Calculated properties

According to LDA, orthorhombic ZnMgO2 [Pmn21] (+1.6% biaxial strain in the (001) plane, other dimensions held) has a calculated lowest direct bandgap of 1.735 eV. In the lab, ZnMgO2 (alloy, P63mc) shows a band gap of 4.5 eV (film).
At the evGW0@PBEsol level, tetragonal KRbSe [P42/mmc] shows a calculated lowest direct bandgap of 3.672 eV.
According to HSE06, zinc-blende InP [F-43m] (-2% biaxial strain in the (110) plane) has a calculated lowest direct bandgap of 1.408 eV, a strain energy per atom of 8.939 meV/atom and a mean in-plane stress (negative in compression) of -2.816 GPa. In experiments on unstrained InP (zincblende, F-43m), the band gap is 1.34 eV (300 K, direct).
According to DD-r2SCANH+SOC, RbHgInF6 [P312] has a calculated lowest direct bandgap of 8.362 eV.
At the DD-RSH-CAM level, Ag3TaSSe3 [R3m] (-0.75% biaxial strain in the (0001) plane) shows a calculated lowest direct bandgap of 3.714 eV.
At the HSE06 level, tetragonal CdMgGe2As4 [I-4] (-1% uniaxial strain along [100]) shows a calculated lowest direct bandgap of 1.062 eV, a strain energy per atom of 0.464 meV/atom and a uniaxial normal stress (compression negative) of -0.588 GPa.
At the HSE06 level, rhombohedral B2NP [R3m] (+3% biaxial strain in the (10-10) plane) shows a calculated lowest direct bandgap of 1.783 eV, a strain energy per atom of 27.31 meV/atom and a mean in-plane stress (negative in compression) of 16.12 GPa.
According to HSE06, Al5P3O3 [Pmm2] has a calculated lowest direct bandgap of 1.462 eV, a mh* (harmonic average over directions) of 0.403 m_e, a shear modulus (VRH average) of 40.32 GPa, an E_Hill of 105.0 GPa, a VRH Poisson's ratio of 0.303 and a longitudinal sound velocity vl (polycrystalline) of 7.816 km/s.
At the HSE06+D3(BJ) level, In4Se3S [R3m] (at 1 GPa) shows a calculated lowest direct bandgap of 1.278 eV.
According to LDA, tetragonal Al2GaP2As [I-4m2] (+4.5% biaxial strain in the (001) plane, other dimensions held) has a calculated lowest direct bandgap of 1.119 eV.
According to PBE0, tetragonal Zn2GeSiP4 [I-4] has a calculated lowest direct bandgap of 2.745 eV.
At the r2SCAN level, CaIn2Cl4 [C2/m] shows a calculated lowest direct bandgap of 3.467 eV.
According to RS-DDH, antimonselite (Sb2Se3) (-3% biaxial strain in the (100) plane) has a calculated lowest direct bandgap of 1.219 eV. Experiment gives unstrained Sb2Se3 (Pnma) a smallest direct gap of 1.22 eV.
At the revPBE0 level, Mg2ZrTiO6 [C2/m] shows a calculated lowest direct bandgap of 4.678 eV.
According to HSE06, tetragonal SnGa4Sb2Te [I-42m] has a calculated lowest direct bandgap of 0.656 eV.
According to HSE12s, monoclinic Mg4GeS2O3 [Cm] has a calculated lowest direct bandgap of 3.016 eV.
According to HSE06, rhombohedral YFrSe2 [R-3m] (-1.6% uniaxial strain along [11-20]) has a calculated lowest direct bandgap of 2.908 eV, a strain energy per atom of 1.499 meV/atom and a uniaxial normal stress (compression negative) of -0.907 GPa.
According to GW (G₀W₀@r2SCAN), SrC2N2Se2 [C2/c] (on the lattice of CaC2N2Se2) has a calculated lowest direct bandgap of 5.505 eV.
At the r2SCANh level, delafossite InAgO2 (+2% uniaxial strain along [11-20]) shows a calculated lowest direct bandgap of 2.366 eV. Experimentally, unstrained InAgO2 (3-layer polytype, R-3m) has a smallest direct gap of 3.0 eV (powder, diffuse reflectance).
According to AM05, trigonal BiHgCsF6 [P3] has a calculated lowest direct bandgap of 3.070 eV.
At the r2SCAN+rVV10 level, Sc3InAlN5 [R3m] shows a calculated lowest direct bandgap of 2.045 eV.
According to WC, rhombohedral ScRbTe2 [R-3m] (+0.5% uniaxial strain along [1-100]) has a calculated lowest direct bandgap of 1.301 eV.
According to B3LYP, cubic Al3GaN4 [P-43m] (-1.5% biaxial strain in the (111) plane) has a calculated lowest direct bandgap of 5.253 eV. Experimentally, Al0.75Ga0.25N (alloy, wurtzite, P63mc) has a band gap of 5.25 eV (film, 300 K, deep-UV photoluminescence).
According to LDA, TiSi3C4 [Amm2] (+2.25% uniaxial strain along [010]) has a calculated lowest direct bandgap of 1.518 eV.